ZnPbSe2 (R3m, No. 160) by TASK → calculated smallest direct gap 2.514 eV
ZnCdCaS3 (P3m1, No. 156), biaxially strained by +1% in the (0001) plane by HSE → calculated smallest direct gap 2.405 eV
Al2GaN3 (P3m1, No. 156), 33% unlike-species pairs, P3m1 ordering by PBEsol+D3 → calculated smallest direct gap 3.331 eV; vs experiment: Al2GaN3 (alloy, P63mc): band gap 4.87 eV (film, optical transmittance and reflectance)
SnHfSSe3 (P3m1, No. 156), biaxially strained by -3% in the (0001) plane by GGA-PBE (remark: doubtful: the gap is so narrow that the bands may be crossed or inverted) → calculated smallest direct gap 0.742 eV
CaSnZr2O6 (Pmm2) by HSE06@PBE → calculated smallest direct gap 4.194 eV
TaCuS3 (Pnma, No. 62), biaxially strained by +2% in the (001) plane by r2SCAN0 → calculated smallest direct gap 2.172 eV; vs experiment: unstrained TaCuS3 (Pnma): band gap 1.24 eV (photoluminescence)
Mg2GeSnO6 (R3) by PBE0@PBE → calculated smallest direct gap 5.864 eV
MgBa2B6O12 (R-3, No. 148) by PBE+D3(BJ) → calculated smallest direct gap 5.531 eV
GeSiO2S2 (C2), +2.25% shear strain between [010] and [100] by GGA-PBEsol → calculated smallest direct gap 2.390 eV
In3P2As (P3m1, No. 156), biaxially strained by -2% in the (0001) plane by PBE0 → calculated smallest direct gap 1.802 eV
ZnSiN2 (R3m) by r²SCAN → calculated smallest direct gap 1.084 eV
Ti2LuCsO6 (Amm2, No. 38) by r²SCAN → calculated smallest direct gap 3.393 eV
Sn2SSe3, freestanding sheet by HSEsol → calculated smallest direct gap 1.502 eV
alpha-silicon nitride (P31c, No. 159), ε_[1-100] = -2%, uniaxial by r²SCAN → calculated smallest direct gap 5.483 eV; vs experiment: unstrained Si3N4 (P31c): optical gap 5.6 eV (powder, diffuse reflectance edge)
AlBN2 (P3m1), +2% biaxial strain in the (0001) plane, other dimensions held by HSE06@PBE → calculated smallest direct gap 6.134 eV
RbTlBi2O4 (C2) by PBE+D3(BJ) → calculated smallest direct gap 2.227 eV
HZO (HfZrO4) (Pc, No. 7), biaxially strained by +1% in the (010) plane by HSE06@PBE → calculated smallest direct gap 5.796 eV
Ga2InN3 (Imm2, No. 44) by PBE+D3 → calculated smallest direct gap 0.584 eV
4H-silicon carbide, under 6 GPa by GW (G₀W₀@PBE) → calculated smallest direct gap 4.314 eV; vs experiment: SiC (cubic, F-43m) at ambient pressure: smallest direct gap 6.0 eV (300 K)
YAs3O8 (Cm, No. 8) by HSE06@PBE → calculated smallest direct gap 3.084 eV
Mo2SSe3 (P3m1) by LDA (VWN) → calculated smallest direct gap 1.148 eV
AlInO3 (P63/mmc, No. 194) by PBEsol0 → calculated smallest direct gap 4.974 eV
ScAlO3 (P3m1, No. 156) by GW (G₀W₀@PBE) → calculated smallest direct gap 5.429 eV
Si3CO8 (Cmmm, No. 65) by HSE06@PBE → calculated smallest direct gap 4.138 eV